First-principles data

compound; space group; functional; volume [Å³ per atom]; experimental value
iron selenide (FeSe); No. 129; r2SCAN; 22; volume = 19.68 Å³/atom (293 K, diffraction)
cadmium diphosphide (CdP2); No. 33; r²SCAN+rVV10; 23; volume = 23.07 Å³/atom (diffraction)
Co5Al3O12; C2/m; r²SCAN+U; 9; -
AgAu2I3; C2/m; r²SCAN+rVV10; 32; -
NaTi2Se2S; No. 164; r2SCAN; 19; -
Ca2Y2Te5 (calcium yttrium telluride); No. 166; r²SCAN+rVV10; 34; -
intermetallic NaLi2Bi; No. 225; r2SCAN; 21; -
Rb3PdH5 (rubidium palladium hydride); No. 127; r2SCAN; 20; volume = 20.24 Å³/atom (diffraction)
Ca2Ni7ZnB2 (calcium nickel zinc boride); No. 166; r2SCAN; 13; -
CdSb2O6; No. 162; r2SCAN; 13; -
Li2WSiO6; No. 146; r2SCAN; 9; -
MgMn5As4 (magnesium manganese arsenide); No. 41; r2SCAN; 22; -
Cs3AuC4 (cesium gold carbide); No. 119; HSE06; 32; -
intermetallic K2Au3; No. 166; r2SCAN; 27; K2Au3 (Immm): volume = 27.04 Å³/atom (diffraction)
U2CN; No. 166; r2SCAN; 15; -
PdSi2Se5; Cm; r²SCAN+rVV10; 25; -
Ti4Cu2P3 (titanium copper phosphide); No. 38; r2SCAN; 14; -
Tm2Lu4S9 (thulium lutetium sulfide); No. 1; r2SCAN; 24; -
ZrNiZn; P-62m; PBE; 16; -
Fe10N9; P-4m2; r2SCAN; 11; -
intermetallic Y4NiSn8; No. 25; r2SCAN; 25; -
KCuCoF7 (potassium copper cobalt fluoride); No. 74; r²SCAN+U; 14; -
intermetallic Ti3Ru4Sn4; No. 166; r2SCAN; 19; -
CuFe3Sb2O8; No. 166; r2SCAN; 13; -
(C3H7N2S3)(SCN); No. 1; r²SCAN+D4; 14; -
cesium hexafluorotantalate (CsTaF6); No. 216; r2SCAN; 25; -
RbMnSb; P4/nmm; r²SCAN+rVV10; 31; volume = 31.60 Å³/atom (diffraction)
SrFe3O4 (strontium iron oxide); No. 223; r²SCAN+U; 12; -
Pd2AlSi; P21; r2SCAN; 14; -
half-Heusler TiNiSb; -; r2SCAN; 17; volume = 16.87 Å³/atom (diffraction)
Rb2Sn4O7; P-3; r2SCAN; 22; -
cesium thiocyanate (CsSCN); No. 62; r²SCAN+rVV10; 25; volume = 26.31 Å³/atom (diffraction)